First-principles data

| crystal | symmetry | case | method | computed widest gap in the density of states around EF [eV] | computed occupied-unoccupied gap [eV] | experiment |
|---|---|---|---|---|---|---|
| 2H-WSe2 | P63/mmc | S substituting for Se, 1 in 16 | rVV10 | 0.816 | 0.816 | undoped WSe2 (2H, P63/mmc): band gap 1.3 eV (time-resolved ARPES) |
| β-PbF2 | - | - | DFT-PBEsol | 4.305 | 4.305 | band gap 5.0 eV (CaF2 type, approximate) |
| In3P2As | I-4m2 | As_In[0] (next to 4 P), 30 atoms/cell | hybrid DFT (HSE06) | 0.996 | 0.996 | - |
| InGaN2 | P-4m2 | Si substituting for Ga, under -2% of biaxial strain in the (001) plane, 1 in 8 | mBJ | 1.241 | 0.000 | In0.5Ga0.5N (alloy, wurtzite, P63mc): band gap 1.75 eV (film, 295 K, optical absorption) |
| InSc2Y3N6 | P2/m | - | hybrid DFT (HSE06) | 1.567 | 1.567 | - |
| cubic AlAs | - | P_As, on 1 of 16 sublattice sites | HSE06@PBE | 2.063 | 2.063 | undoped AlAs (F-43m): band gap 2.15 eV (300 K) |
| LiF | Fm-3m | - | DFT-PBE | 8.881 | 8.881 | band gap 13.6 eV (direct) |
| GeSi3O8 | C2 | - | DFT (LDA) | 4.749 | 4.749 | - |